DFT results

Formula & Symmetry & Case & Functional & Remark & Result & measured \\
\hline
CuAu-ordered GaAs$_{0.5}$Sb$_{0.5}$ & - & - & PET-OMat-S (machine-learned potential) & - & bulk modulus K 51 GPa & - \\
MgZnSe2 & Pmc21 & - & PBE & - & S-wave velocity of the polycrystalline material 2.205 km s⁻¹; Debye temperature from elastic constants 250.7 K & - \\
cubic Fe$_{7}$W & Im-3m & - & MACE-MPA-0 (machine-learned potential) & - & polycrystalline P-wave velocity 5.724 km s⁻¹; S-wave velocity of the polycrystalline material 2.970 km s⁻¹; Debye temperature from elastic constants 430.8 K & - \\
orthorhombic strontium selenogallate & Cccm & - & HSE06@PBE & - & calculated band gap E$_{g}$ 2.73 eV & - \\
triclinic Fe$_{2}$O$_{14}$P$_{4}$Sr & P-1 & biaxial ε$_{∥}$ = -3%, (001) plane & MACE-MPA-0 (machine-learned potential) & not the ground state & energy relative to the unstrained structure 10.19 meV atom⁻¹; ⟨σ$_{∥}$⟩ (tension positive) -4.188 GPa & - \\
LaLuAl2O6 & R32 & - & PBEsol & - & harmonic mean of the directional hole effective masses 0.927 mₑ & - \\
zinc-blende GaSb & F-43m & +2% biaxial strain in the (001) plane & r2SCAN & - & calculated direct band gap 0.173 eV & unstrained GaSb (F-43m): band gap 0.8 eV (80 K, optical absorption edge) \\
monoclinic AsS$_{6}$TaV$_{2}$ & Cm & - & PBE+D3(BJ) & - & ⟨d⟩ from the Ta site to its 3 NNs 2.432 angstrom & - \\
Ge2SSe3 & C2 & +2.4% biaxial strain in the (001) plane & SevenNet-0 (machine-learned potential) & - & energy relative to the unstrained structure 2.646 meV atom⁻¹; ⟨σ$_{∥}$⟩ (tension positive) 0.606 GPa & - \\
orthorhombic Mo$_{2}$P$_{4}$TaW & Amm2 & - & PET-OMat-S (machine-learned potential) & without LO-TO splitting & highest optical phonon frequency at Γ 430 1/cm & - \\
RuPtCo4Si6 & I-42m & - & LDA & - & ΔE$_{f}$ -0.41 eV atom⁻¹ & - \\
Tl3PBr6 & Fm-3m & at 1 GPa & HSE06 & - & calculated direct band gap 0.801 eV & - \\
MoReS4 & - & sheet, +1.5% biaxial strain in its plane & PBE & - & mean distance to the closest neighbouring atom 2.398 angstrom; vertical distance between the top and bottom atoms 3.186 angstrom; min. Re–1NN distance 2.383 angstrom; longest Re–X distance (X = first-shell neighbor) 2.415 angstrom & - \\
orthorhombic titanium orthosilicate & Cmmm & - & LDA & - & m$_{e}$* 0.82 mₑ & - \\
orthorhombic CsNa$_{2}$S$_{3}$ & Amm2 & - & PET-MAD-S 1.6 (machine-learned potential) & without LO-TO splitting & highest optical phonon frequency at Γ 487 1/cm & - \\
monoclinic ordered PdGe$_{0.25}$Si$_{0.75}$ & Pm & (010) biaxial strain, ε$_{∥}$ = -3%, ε$_{⊥}$ = 0 & r2SCAN & - & DOS within ~0.2 eV of E$_{F}$ 0.209 states/eV per atom; energy relative to the unstrained structure 33.01 meV atom⁻¹; ⟨σ$_{∥}$⟩ (tension positive) -12.45 GPa & - \\
C40 molybdenum disilicide & - & biaxial ε$_{∥}$ = +3.6%, (0001) plane & PET-OMAD-S (machine-learned potential) & - & minimum optical phonon frequency ω$_{min}$ at the Γ point (imaginary modes negative) 175.1 1/cm & - \\
cubic BiLi$_{2}$Na & Fm-3m & in the Li$_{2}$AgBi lattice & LDA & - & mean distance to the closest neighbouring atom 2.815 angstrom; ⟨d⟩ from the Na site to its 8 NNs 2.815 angstrom & - \\
orthorhombic ordered PbS$_{0.2}$Se$_{0.8}$ & Immm & - & PET-MAD-S 1.6 (machine-learned potential) & - & minimum optical phonon frequency ω$_{min}$ at the Γ point (imaginary modes negative) -45.81 1/cm & - \\
AlBP2 & P3m1 & -2% biaxial strain in the (0001) plane & PBEsol & - & energy relative to the unstrained structure 9.781 meV atom⁻¹; ⟨σ$_{∥}$⟩ (tension positive) -5.084 GPa & - \\
Na6S5O & P3 & -1% uniaxial strain along [1-100] & MACE-MPA-0 (machine-learned potential) & - & energy relative to the unstrained structure 0.253 meV atom⁻¹; uniaxial stress (tension positive) -0.353 GPa & - \\
LiAgSe & P21 & +1% biaxial strain in the (001) plane & PET-OMat-S+D3(BJ) (machine-learned potential) & doubtful & energy relative to the unstrained structure 0.939 meV atom⁻¹; ⟨σ$_{∥}$⟩ (tension positive) 0.721 GPa & - \\
HfCo2Al2 & Pbcm & - & PBE & - & total magnetic moment per atom 0.00 μB per atom & - \\
RbLaAsCl & R3m & -1% biaxial strain in the (0001) plane & HSE06@PBE & - & calculated direct band gap 2.543 eV & - \\
TaWTiN3 & P-62c & - & PBEsol & - & DOS within ~0.4 eV of E$_{F}$ 0.139 states/eV per atom; relative energy E$_{rel}$ (reference: P-6 ordering) -13.32 meV atom⁻¹ & - \\
brannerite-type manganese metavanadate & - & - & PBEsol & - & volume 10.8 Å³/atom & volume 11.39 Å³/atom (diffraction) \\
tetragonal NbO$_{3}$Sr & P4/mbm & uniaxial [001] strain of -0.8% & PET-OMat-S (machine-learned potential) & - & energy relative to the unstrained structure 0.753 meV atom⁻¹; uniaxial stress (tension positive) -2.174 GPa & - \\
ZrGeO4 & Cmmm & - & LDA & doubtful: it includes the strain energy of another functional's geometry & ΔE$_{f}$ -2.81 eV atom⁻¹ & - \\
orthorhombic AsBInSb & Pmm2 & - & MACE-MPA-0 (machine-learned potential) & - & VRH shear modulus G 12.51 GPa; VRH Young's modulus 34.92 GPa; Poisson's ratio (Hill) 0.395; polycrystalline P-wave velocity 3.512 km s⁻¹; S-wave velocity of the polycrystalline material 1.461 km s⁻¹; Debye temperature from elastic constants 173.5 K & - \\
rhombohedral AsGa$_{6}$N$_{5}$ & R32 & external pressure of 4.5 GPa & rev-vdW-DF2 & - & volume 13.9 Å³/atom & - \\
hexagonal C$_{2}$HfW$_{3}$ & P6$_{3}$/mmc & - & vdW-DF-cx & - & volume 13.3 Å³/atom & - \\
orthorhombic AuCuSb & Pmm2 & (001) biaxial strain, ε$_{∥}$ = -1.5%, ε$_{⊥}$ = 0 & PBEsol & - & mean distance to the closest neighbouring atom 2.648 angstrom; min. Au–1NN distance 2.608 angstrom; longest Au–X distance (X = first-shell neighbor) 2.938 angstrom & - \\